When SrEuF4 (P4/mmm) is calculated with r2SCAN, the mean atomic volume is 16 Å³/atom.

We ran r2SCAN+rVV10 on MnV3O6 (R3) and found that its mean atomic volume is 10 Å³/atom.

When PdSCl (C2/m) is calculated with r2SCAN+rVV10, the mean atomic volume is 21 Å³/atom.

When InTeF7 (P1) is calculated with r2SCAN+rVV10, the mean atomic volume is 14 Å³/atom.

As measured, SbF3 (Ama2) has a volume of 16.76 Å³/atom (diffraction). When antimony(III) fluoride (Pnma) is calculated with r2SCAN, the mean atomic volume is 16 Å³/atom.

When RbLuTiO4 (P4/nmm) is calculated with HSE06, the mean atomic volume is 14 Å³/atom.

When Mn2CrTaO6 (R3) is calculated with r2SCAN+U, the mean atomic volume is 11 Å³/atom.

When Be5B12 (R3m) is calculated with r2SCANh, the mean atomic volume is 8 Å³/atom.